Calculated properties

crystal & symmetry & system & observed & method & remark & result \\
\hline
rock-salt cadmium telluride & No. 225 & - & CdTe (F-43m): volume = 34.01 Å³/atom (diffraction) & SCAN & - & volume 27.6 Å³/atom \\
tetragonal barium calcium tungstate & No. 87 & -4.5% equibiaxial strain in (110) & unstrained Ba2CaWO6 (I4/m): optical gap = 3.6 eV (at room temperature, from the onset of optical absorption) & rSCAN & - & theoretical band gap 2.97 eV \\
molybdenum ditelluride & - & freestanding sheet & - & PBEsol & - & formation energy -0.26 eV/atom \\
trigonal W$_{4}$SeTe$_{7}$ & No. 156 & - & - & LDA & - & formation energy -0.17 eV/atom \\
cubic Be$_{4}$Te$_{3}$Se & No. 215 & - & - & r2SCAN & - & formation energy -0.56 eV/atom \\
rhombohedral AlInPAs & No. 160 & - & - & GFN1-xTB (tight binding) & without LO-TO splitting & highest zone-center phonon 386 cm-1 \\
tantalum diselenide & - & freestanding sheet, uniaxial Δa/a$_{0}$ = -0.75%, with a the shortest lattice vector & - & PBE & - & mean distance to the nearest neighbour 2.610 Å; height between the outermost atoms 3.360 Å; shortest distance from Se to its first shell of neighbours 2.610 Å; longest distance from Se to its first shell of neighbours 2.617 Å; transverse strain in the plane 0.252 % \\
trigonal magnesium orthosilicate & No. 164 & +3% (10-10) biaxial strain, out-of-plane dimension fixed & unstrained Mg2SiO4 (forsterite, Pnma): band gap = 8.7 eV (300 K, normal-incidence specular reflectance) & LDA & - & theoretical smallest direct gap 4.046 eV \\
trigonal Ge$_{2}$Mn$_{2}$O$_{5}$ & No. 164 & - & - & LDA & doubtful: it includes the strain energy of another functional's geometry & formation energy -1.36 eV/atom \\
GaSc2N3 & P3m1 & - & - & PBE & - & theoretical band gap 1.97 eV \\
trigonal Au$_{3}$RbSe$_{2}$ & No. 164 & - & - & LDA+SOC & - & hole mass (harmonic mean over directions) 0.361 m_e \\
trigonal GaInAs$_{2}$ & No. 156 & - & - & PET-OMat-S (machine-learned potential) & - & volume 26.8 Å³/atom \\
tetragonal ZnNi$_{3}$Fe$_{2}$ & No. 123 & - & - & PBE & - & magnetic moment 1.09 μB/atom \\
ScCu3Ga2O6 & C2/m & - & - & PBEsol & - & shear modulus (Hill average) 53.77 GPa; Young's modulus (Hill average) 144.9 GPa \\
C15b SnCu$_{4}$Mg & - & - & - & PBE & doubtful & density of states within about 0.2 eV of the Fermi level 0.150 states/eV per atom \\
LiMo2O4 & Fd-3m & - & - & PBEsol & - & lattice constant a 8.284 Å; density 6.143 g/cm³; mean distance to the nearest neighbour 1.876 Å \\